Calculated properties

- monoclinic Cu$_{2}$HgS$_{2}$Se$_{2}$Sn (C2): HISS volume 23 Å³ per atom
- BaSnO2 (Pmmn), on the lattice of SrSnO2: WC computed smallest direct gap 1.263 eV
- ordered AuTe₀.₅S₁.₅ (Cc): mBEEF (remark: doubtful) electron effective mass 0.64 electron masses
- rhombohedral AgLiNbO$_{6}$Ta (R3): MACE-MPA-0+D3(BJ) (machine-learned potential) bulk modulus 130 GPa
- monoclinic AlAsGa$_{3}$NSb$_{2}$ (Pm): r2SCAN mean distance from As to its 4 nearest neighbours 2.423 Å, mean distance from Sb to its 4 nearest neighbours 2.641 Å
- AlBN2 (Cm), +1.5% biaxial strain in the (001) plane, other dimensions held: HSE06 computed band gap 4.2 eV
- tetragonal InMgSc$_{2}$ (P4/mmm): SG4 formation energy -0.3 eV per atom
- tetragonal PtRhVZn (I-4m2): PBEsol+DMFT largest lasting moment of a d shell in the paramagnet 0.747 μB, largest instantaneous moment of a d shell 1.980 μB, mass enhancement of the quasiparticles 1.569
- tetragonal CaF$_{4}$Sn (P4/mmm): SCAN+rVV10 volume 15 Å³ per atom
- L12 HfPt3 (Pm-3m): PBEsol density of states within about 0.2 eV of the Fermi level 0.065 states/eV per atom
- Y2Mn2CoCuGe4 (C222): PBEsol (remark: doubtful) spin polarisation near the Fermi level -14.72 %
- Ta2V3Mn (R-3m): AM05 (remark: doubtful: it includes the strain energy of another functional's geometry) formation energy -0.2 eV per atom
- rhombohedral BTe (R3m): HSE06 computed smallest direct gap 3.389 eV
- rhombohedral Cd$_{2}$O$_{6}$SbY (R3): DD-r2SCANH computed smallest direct gap 4.510 eV
- trigonal Cu$_{3}$Ga$_{3}$S$_{3}$SeTe$_{2}$ (P31m): rVV10 volume 23 Å³ per atom
- orthorhombic silver(I) dicyanamide (Pnma), -3% uniaxial strain along [001]: r2SCAN lattice constant a 16.13 Å, lattice constant b 3.600 Å, lattice constant c 6.022 Å, density 3.303 g/cm³, mean distance to the nearest neighbour 1.339 Å, shortest distance from C to its first shell of neighbours 1.167 Å; vs experiment: AgC2N3 (Pnma): a = 16.133, b = 3.612, c = 5.983 Å (diffraction, on the paper's own axes)